{"compound": "LaPtGa", "space_group": "Pnma", "method": "BEEF-vdW", "calculated band gap [eV]": 0.00}
{"compound": "NaTi2Cd2C", "space_group": "P-3m1", "method": "DFT (r2SCAN)", "calculated band gap [eV]": 0.00}
{"compound": "GaRhCl₆", "space_group": "P4₃32", "method": "hybrid DFT (HSE06)", "calculated band gap [eV]": 3.78}
{"compound": "SrMg2Bi2", "space_group": "P-3m1", "method": "hybrid DFT (HSE06)", "calculated band gap [eV]": 1.13}
{"compound": "corundum-type Mg₄Nb₂O₉", "method": "DD-r²SCANH with spin-orbit coupling", "calculated band gap [eV]": 6.46}
{"compound": "Ag₉GaTe₂S₄", "space_group": "P2₁3", "method": "r²SCAN+rVV10", "calculated band gap [eV]": 0.60}
{"compound": "Li₃GaO₃", "space_group": "P3̄1m", "method": "hybrid DFT (HSE06)", "calculated band gap [eV]": 5.28}
{"compound": "Zr₃Pd₇", "space_group": "Pmmm", "system": "treated as non-magnetic", "method": "DFT (r2SCAN)", "calculated band gap [eV]": 0.00}
{"compound": "SbB3O6", "space_group": "C2", "method": "hybrid DFT (HSE06)", "calculated band gap [eV]": 5.32}
{"compound": "BeCo2O4", "space_group": "P-3m1", "method": "hybrid DFT (HSE06)", "calculated band gap [eV]": 3.46}
{"compound": "Cd₂Br₃", "space_group": "P3̄m1", "method": "r²SCAN+rVV10", "calculated band gap [eV]": 0.32}
{"compound": "AgCuZnCl4", "space_group": "Pc", "method": "hybrid DFT (HSE06)", "calculated band gap [eV]": 3.11}
{"compound": "NaOH", "space_group": "Cmc21", "method": "hybrid DFT (HSE06)", "calculated band gap [eV]": 5.45}
{"compound": "CsBa₂Br₃Cl₂", "space_group": "P2₁/c", "method": "hybrid DFT (HSE06)", "calculated band gap [eV]": 5.91}
{"compound": "CsSrCl₃", "space_group": "Pnma", "method": "r²SCAN+rVV10", "calculated band gap [eV]": 6.03}
{"compound": "RuB", "space_group": "P6₃/mmc", "method": "DFT (PBE)", "calculated band gap [eV]": 0.00}
{"compound": "Cs₂BaNb₂O₇", "space_group": "C2/m", "method": "hybrid DFT (HSE06)", "calculated band gap [eV]": 3.42}
{"compound": "UO₂Br₂", "space_group": "Pnma", "method": "hybrid DFT (HSE06)", "calculated band gap [eV]": 2.64}
{"compound": "Sc₂O₂Se", "space_group": "P6₃/mmc", "method": "hybrid DFT (HSE06)", "calculated band gap [eV]": 2.18}
{"compound": "scheelite-type BaMoO₄", "observed": "band gap 4.43 eV (Urbach fit of absorption edge)", "method": "DD-r²SCANH with spin-orbit coupling", "calculated band gap [eV]": 7.05}
{"compound": "Ag3TaTe4", "space_group": "P-43m", "method": "hybrid DFT (HSE06)", "calculated band gap [eV]": 1.90}
{"compound": "PbMgCl₆", "space_group": "R3", "method": "r²SCAN+rVV10", "calculated band gap [eV]": 2.11}
{"compound": "LuTi₂Si", "space_group": "Cmcm", "method": "DFT (r2SCAN)", "calculated band gap [eV]": 0.00}
{"compound": "CsAlS2", "space_group": "C2/c", "method": "hybrid DFT (HSE06)", "calculated band gap [eV]": 4.68}